First-principles data

Within PET-MAD-S 1.6 (machine-learned potential), GaAlBAs3 [C2221] is found to have a frequency of the lowest Γ-point optical mode (negative values denote imaginary frequencies) of 98.81 cm⁻¹, a mean κ_lat (T = 300 K) of 41.84 W/(m K) and an orientation-averaged phonon thermal conductivity at 300 K for isotopically pure material of 42.74 W/(m K).

Within DFT (PBEsol), orthorhombic B4MoV [No. 71] is found to have a frequency of the lowest Γ-point optical mode (negative values denote imaginary frequencies) of 101.5 cm⁻¹.

Cs2Y2MgCdSe6 [Amm2] was studied in DFT (PBEsol), where its frequency of the lowest Γ-point optical mode (negative values denote imaginary frequencies) equals 33.49 cm⁻¹, its relative permittivity ε_r (electronic contribution, averaged over directions) equals 5.463 and its long-wavelength refractive index n_∞ averaged over polarisation directions equals 2.337.

Cu2CdGeS2Se2 [Fmm2] was studied in DFT (PBEsol), where its frequency of the lowest Γ-point optical mode (negative values denote imaginary frequencies) equals 49.32 cm⁻¹, its mean κ_lat (T = 300 K) equals 4.213 W/(m K) and its orientation-averaged phonon thermal conductivity at 300 K for isotopically pure material equals 4.253 W/(m K).

Within DFT (PBEsol), orthorhombic C2CoLu [No. 38] is found to have a frequency of the lowest Γ-point optical mode (negative values denote imaginary frequencies) of 176.2 cm⁻¹.

hexagonal NiPdV [No. 187] was studied in HISS, where its frequency of the lowest Γ-point optical mode (negative values denote imaginary frequencies) equals 61.53 cm⁻¹.

ZrSnS3Se [C2/m] was studied in PET-OMAD-S (machine-learned potential), where its frequency of the lowest Γ-point optical mode (negative values denote imaginary frequencies) equals 38.60 cm⁻¹.

Within r²SCAN+D3(BJ), RbBe2BO3F2 [R32] is found to have a frequency of the lowest Γ-point optical mode (negative values denote imaginary frequencies) of 77.28 cm⁻¹, a relative permittivity ε_r (electronic contribution, averaged over directions) of 2.184, a long-wavelength refractive index n_∞ averaged over polarisation directions of 1.478 and a refractive index difference n_e − n_o of -0.072. When it is measured, the size of the birefringence is 0.078 (at 400 nm).

trigonal AsAu2BiCa2 [No. 156] was studied in DFT (r2SCAN), where its frequency of the lowest Γ-point optical mode (negative values denote imaginary frequencies) equals 47.71 cm⁻¹.

Within DFT (r2SCAN), tetragonal AlCo2Ni [No. 123] is found to have a frequency of the lowest Γ-point optical mode (negative values denote imaginary frequencies) of 182.7 cm⁻¹.

rhombohedral Ag3F3O3W [No. 146] was studied in hybrid DFT (HSE06), where its frequency of the lowest Γ-point optical mode (negative values denote imaginary frequencies) equals 30.39 cm⁻¹.

rhombohedral BiMg2O6Sb [No. 148] was studied in DFT (r2SCAN), where its frequency of the lowest Γ-point optical mode (negative values denote imaginary frequencies) equals 94.85 cm⁻¹, its relative permittivity ε_r (electronic contribution, averaged over directions) equals 4.162, its long-wavelength refractive index n_∞ averaged over polarisation directions equals 2.040 and its refractive index difference n_e − n_o equals 0.186.